DFT results

Al₇P₄Sb₃ (space group R3, No. 146)
functional: TPSSh
theoretical energy gap: 1.8 eV

HgZnSSe (space group P2/m, No. 10)
functional: rSCAN
theoretical energy gap: 0.0 eV

KCN5O2 (space group Cc)
functional: evGW0@PBEsol
theoretical energy gap: 6.8 eV

Nb₃CrC₂N₂ (space group P3m1, No. 156)
functional: HSE12+SOC
theoretical energy gap: 0.0 eV

Sc₄La₂Sb₂S (space group Cm, No. 8)
functional: DFT-PBEsol
theoretical energy gap: 0.0 eV

HoOF (space group R-3m)
functional: DFT-PBEsol
theoretical energy gap: 0.6 eV

GaInAu₂Se₂Te₂ (space group C2, No. 5)
functional: DFT-r2SCAN
remark: doubtful: this method may have relaxed the cell to another structure than the given one
theoretical energy gap: 0.3 eV

RuBa₂LiO₆ (space group Fm3̄m, No. 225)
functional: DFT-HSE06
theoretical energy gap: 0.0 eV

AlLu₄Mg₃ (space group P4/mmm, No. 123), (001) plane strained biaxially by +2.4%, remaining dimensions unchanged
functional: DFT (LDA)
theoretical energy gap: 0.0 eV

CuRuMoW (space group Pmm2, No. 25)
functional: DFT (LDA)
theoretical energy gap: 0.0 eV

AuCuNi₂Se₈ (space group C2/m, No. 12)
functional: DFT (LDA)
theoretical energy gap: 0.0 eV

CH₅NO₂ (space group Pc, No. 7), 2 GPa
functional: HSE06+D3
theoretical energy gap: 6.3 eV

Si₅GeP₈ (space group Cc, No. 9)
functional: DFT-r2SCAN
theoretical energy gap: 0.8 eV

tin disulfide (space group P2₁/c, No. 14), -3% (100) biaxial strain
functional: HSE06+D3
theoretical energy gap: 3.1 eV
measured: unstrained SnS2 (P-3m1): band gap 2.2 eV (298 K, direct)

Y₃Mg₂ (space group P4/mmm, No. 123)
functional: DFT-HSE06
theoretical energy gap: 0.0 eV

TlU₂Se₆ (space group Immm, No. 71)
functional: DFT (LDA)
theoretical energy gap: 0.0 eV

AlInSe₂ (space group I4̄2d, No. 122)
functional: DFT-HSE06
theoretical energy gap: 2.0 eV

Ga₃InSb₂As₂ (space group P3m1, No. 156), +3.6% strain applied along the [11̄00] axis
functional: DFT-HSE06
theoretical energy gap: 0.0 eV

GaAlS₂Se (space group Cmc2₁, No. 36), +0.8% (010) biaxial strain
functional: HSE06+D3
theoretical energy gap: 3.2 eV

BiBaS₃ (space group Pm3̄m, No. 221)
functional: DFT-HSE06
theoretical energy gap: 0.0 eV

Zn₂HgMgTe₄ (space group Ama2, No. 40)
functional: DFT-HSE06
theoretical energy gap: 1.5 eV

monoclinic benzene (C₆H₆) (space group P2₁/c, No. 14), +3% (001) biaxial strain
functional: optB88-vdW
theoretical energy gap: 4.3 eV

CuNa₂SbS₄ (space group Amm2, No. 38), (001) plane strained biaxially by +3%, remaining dimensions unchanged
functional: DFT-r2SCAN
theoretical energy gap: 0.0 eV

chalcopyrite copper indium telluride, +1% (001) biaxial strain
functional: DFT-PBEsol
theoretical energy gap: 0.0 eV
measured: unstrained CuInTe2 (I-42d): band gap 0.95 eV

tetragonal CHN (space group I4mm)
functional: revM06
theoretical energy gap: 10.2 eV

Al₅Co₂Ru₃ (space group R3̄m, No. 166)
functional: DFT-PBEsol
theoretical energy gap: 0.0 eV

half-Heusler CuMgSb, -1.5% (001) biaxial strain
functional: DFT-r2SCAN
theoretical energy gap: 0.0 eV

Ag2ZnSiO4 (space group Pc), +1.5% biaxial strain in the (010) plane
functional: MGGAC
theoretical energy gap: 1.1 eV

SrPdCoAl5 (space group Imm2)
functional: DFT-PBEsol
theoretical energy gap: 0.0 eV

MnIrCoAl (space group P4/nmm), +2.4% uniaxial strain along [001]
functional: DFT-HSE06
theoretical energy gap: 0.0 eV

Al3SbAs2 (space group P-3m1), P3m1 order with 33% unlike pairs
functional: DFT-HSE06
theoretical energy gap: 0.0 eV

In₂Cu₂S₃Te (space group C2, No. 5), 1 GPa
functional: DFT-HSE06
theoretical energy gap: 1.2 eV